DFT results

When CdPbSSe (R3m) (+1% biaxial strain in the (11-20) plane) is calculated with DFT (PBEsol), the calculated minimum direct energy gap is 0.861 eV.

When ordered Cs0.5Na1.5S (C2/m, No. 12) (on the lattice of CsAg3S2) is calculated with hybrid DFT (HSE06), the calculated minimum direct energy gap is 3.087 eV.

When BaPbSn2O6 (Amm2, No. 38) (-4.5% biaxial strain in the (100) plane) is calculated with DFT (PBEsol), the calculated minimum direct energy gap is 2.267 eV.

We ran HSE06@PBE on Na2BeSiO4 (Pc, No. 7) and found that its calculated minimum direct energy gap is 6.429 eV.

When Ga6AlP2As5 (Cm, No. 8) (+1% uniaxial strain along [100]) is calculated with DFT (PBE), the calculated minimum direct energy gap is 0.649 eV.

When Sn2SbNbO6 (Amm2, No. 38) is calculated with PBE0, the calculated minimum direct energy gap is 2.667 eV.

Experiment gives BN (hexagonal (layered), P63/mmc) a smallest direct gap of 6.42 eV (film, 300 K, photocurrent excitation spectroscopy). When BN (Fm-3m) is calculated with rev-vdW-DF2, the calculated minimum direct energy gap is 5.822 eV.

When ordered Rb0.5Li0.5BaCl3 (P4/mmm, No. 123) (at 3 GPa) is calculated with HSE06@PBE, the calculated minimum direct energy gap is 5.026 eV.

When KAlF4 (I-4m2) is calculated with HSE03, the calculated minimum direct energy gap is 8.327 eV.

Experiment gives TiO2 (anatase, I41/amd) at ambient pressure a smallest direct gap of 3.5 eV. When TiO2 (Fd-3m, No. 227) (at 1.5 GPa) is calculated with GFN1-xTB (tight binding), the calculated minimum direct energy gap is 3.206 eV.

We ran DFT (PBE) on Sc3AlO6 (Cm, No. 8) (+0.8% uniaxial strain along [010]) and found that its calculated minimum direct energy gap is 3.763 eV.

When a sheet of WSe2 (+1% biaxial strain in its plane) is calculated with HSE06@PBE, the calculated minimum direct energy gap is 1.913 eV.